DFT results

PET-OMat-S (machine-learned potential) gives IrNi₂Sn (space group P4/mmm) a bulk modulus K of 189 GPa.

DFT (PBEsol) predicts that CoRu₂Y₂ (space group Immm) has a bulk modulus K of 129 GPa.

HSE12 gives cubic BaMoO₃ a bulk modulus K of 209 GPa.

rigid-ion Morse (force field) predicts that GeO₄Sn (space group Cmmm) has a bulk modulus K of 247 GPa.

PET-OMat-S (machine-learned potential) gives Al₂GaInN₄ (space group C2/m) (lattice parameters set to ScInAl₂N₄ values) a bulk modulus K of 164 GPa.

MACE-MPA-0 (machine-learned potential) predicts that CrLaO₃ (space group Imma) has a bulk modulus K of 162 GPa. Experimentally, CrLaO3 (Pnma) has a bulk modulus of 188 GPa (high-pressure neutron powder diffraction at room temperature).

SevenNet-l3i5 (machine-learned potential) predicts that BaIn₄O₇ (space group Pmmn) has a bulk modulus K of 74 GPa.

PET-OMat-S (machine-learned potential) predicts that AlHfN₆Zr₄ (space group C2/m) has a bulk modulus K of 147 GPa.